First-principles data

Task: estimate the DFT-r2SCAN result for hexagonal gallium(III) sulfide [P6₁, hexagonal] (remark: without LO-TO splitting).
Answer: maximum zone-center phonon frequency (no LO-TO splitting) 406 cm^-1
In the lab, Ga2S3 (Cc) shows a highest zone-centre phonon of 407 cm⁻¹ (powder, Raman scattering).

Task: estimate the PET-OMat-S (machine-learned potential) result for HfTiCu [I4mm, tetragonal] (remark: without LO-TO splitting).
Answer: maximum zone-center phonon frequency (no LO-TO splitting) 242 cm^-1

Task: estimate the DFT-r2SCAN result for tin carbide [P3m1, trigonal] (remark: without LO-TO splitting).
Answer: maximum zone-center phonon frequency (no LO-TO splitting) 665 cm^-1

Task: estimate the DFT-PBEsol result for SnHfSi₂O₈ [Cmmm, orthorhombic] (remark: without LO-TO splitting).
Answer: maximum zone-center phonon frequency (no LO-TO splitting) 851 cm^-1

Task: estimate the DFT-HSE06 result for BaPdSiGe₂ [I4mm, tetragonal] (remark: without LO-TO splitting).
Answer: maximum zone-center phonon frequency (no LO-TO splitting) 276 cm^-1

Q: What does DFT-PBEsol give for NbPtCu4 [F-43m] (+0.8% biaxial strain in the (110) plane) (remark: without LO-TO splitting)?
A: The maximum zone-center phonon frequency (no LO-TO splitting) is 381 cm^-1.

Task: estimate the SevenNet-l3i5 (machine-learned potential) result for In₃Al₂NP₄ [Imm2, orthorhombic] (remark: without LO-TO splitting).
Answer: maximum zone-center phonon frequency (no LO-TO splitting) 654 cm^-1

Task: estimate the SevenNet-l3i5 (machine-learned potential) result for YSc2AlN4 [Pm] (remark: without LO-TO splitting).
Answer: maximum zone-center phonon frequency (no LO-TO splitting) 662 cm^-1

Q: What does r2SCAN+D3(BJ) give for zirconium disulfide [R3̄m, rhombohedral] (-1% biaxial strain in the (0001) plane) (remark: without LO-TO splitting)?
A: The maximum zone-center phonon frequency (no LO-TO splitting) is 361 cm^-1.
As measured, unstrained ZrS2 (P-3m1) has a highest zone-centre phonon of 335 cm⁻¹ (Raman at room temperature).

Task: estimate the MACE-MPA-0 (machine-learned potential) result for SrMgTi₂SnO₈ [Cm, monoclinic] (remark: without LO-TO splitting).
Answer: maximum zone-center phonon frequency (no LO-TO splitting) 657 cm^-1

Q: What does PET-MAD-S 1.6 (machine-learned potential) give for BaMgCu₂P₂ [P3̄m1, trigonal] (-0.5% biaxial strain in the (11-20) plane) (remark: without LO-TO splitting)?
A: The maximum zone-center phonon frequency (no LO-TO splitting) is 267 cm^-1.

Q: What does rVV10 give for TiSnTaS6 [P3m1] (remark: without LO-TO splitting)?
A: The maximum zone-center phonon frequency (no LO-TO splitting) is 363 cm^-1.

Q: What does DFT-PBEsol give for Sn₄S₅ [I4/m, tetragonal] (+1.2% biaxial strain in the (110) plane) (remark: without LO-TO splitting)?
A: The maximum zone-center phonon frequency (no LO-TO splitting) is 204 cm^-1.

Task: estimate the DFT-PBEsol result for CdGa₄P₄Se [R3m, rhombohedral] (+1.8% shear strain between [1-100] and [11-20]) (remark: without LO-TO splitting).
Answer: maximum zone-center phonon frequency (no LO-TO splitting) 367 cm^-1

Q: What does PET-OMat-S (machine-learned potential) give for GdAsO4 [I41/amd] (+2.25% shear strain between [110] and [001]) (remark: without LO-TO splitting)?
A: The maximum zone-center phonon frequency (no LO-TO splitting) is 827 cm^-1.
When unstrained GdAsO4 (I41/amd) is measured, the highest zone-centre phonon is 887 cm⁻¹ (polarised Raman).

Task: estimate the DFT-PBEsol result for Hf₂ZrTiN₄ [Pmmm, orthorhombic] (remark: without LO-TO splitting).
Answer: maximum zone-center phonon frequency (no LO-TO splitting) 579 cm^-1